formula	symmetry	system	method	remark	result	observed
WCr4	I4/m, #87	H_i^× defect, 25-atom cell, W-rich	r2SCAN-L	doubtful: it includes the strain energy of another functional's geometry	E_f 0.43 eV	-
UB2O6	C2/c, #15	2D form, 2 layers	r2SCAN+D4	-	cleavage energy Ecl 0.36 J/m2	-
Sr2LaMn2O7	I4/mmm, #139	-	PBEsol	-	electronic density of states near the Fermi level (within about 0.4 eV) 0.148 states/eV per atom; electron spin polarization in an energy window around EF 23.34 %; maximum spin magnetic moment on a single atom 2.798 μB	ordered moment 2.63 μB (bilayer Ruddlesden-Popper, tetragonal, type-A AFM, for Mn, 20 K, single crystal neutron diffraction)
Ge5Si5C2	P1, #1	-	r2SCAN	-	electronic density of states near the Fermi level (within about 0.4 eV) 0.110 states/eV per atom	-
MgCoAs(010)	Pnma, #62	5.9 Å film	HSE06	-	electronic density of states near the Fermi level (within about 0.2 eV) 0.651 states/eV per atom	-
Ti2C	I41/amd, #141	substitutional vanadium on the Ti site, 1 in 16	HSE06	-	electronic density of states near the Fermi level (within about 0.4 eV) 0.290 states/eV per atom	-
CoPtCu4(10-10)	P-3m1, #164	13.5 Å film	r2SCAN+rVV10	-	theoretical electronic band gap 0.00 eV	-
Ca6O5F	C2/m	(010) surface, 10.1 Å film	PBEsol	-	vacuum work function 2.94 eV	-
AsP	-	2D form	TASK	-	electron affinity (EA) 3.44 eV	-
SrMnSb2(101)	P4/nmm, #129	8.1 Å film	HSE06	not the ground state; doubtful: it includes the strain energy of another functional's geometry	specific surface energy 0.86 J/m2	-
Sc8InS4	I4/m	-	r2SCAN	-	electronic density of states near the Fermi level (within about 0.4 eV) 0.601 states/eV per atom	-
MgSc3Ru2	P4/mmm	Ir substituting for Ru, 1 in 8	HSE06	-	electronic density of states near the Fermi level (within about 0.4 eV) 0.418 states/eV per atom	-
Al2B4AsP3Sb2	Cm	-	PBEsol	-	bulk elastic modulus 105 GPa	-
Ni2SiO4	Fd-3m, #227	-	rigid-ion Morse (force field)	-	cell volume per atom 9.5 Å³ per atom	volume 9.30 Å³/atom (293 K, diffraction)
Na3SmBr6(11-20)	R-3, #148	3.7 Å film	MS-B86bl	-	maximum spin magnetic moment on a single atom 5.097 μB	-
fluorite-type PtSn2	Fm-3m	(311) surface, 7.8 Å film	PET-OMAD-S (machine-learned potential)	-	specific surface energy 0.87 J/m2	-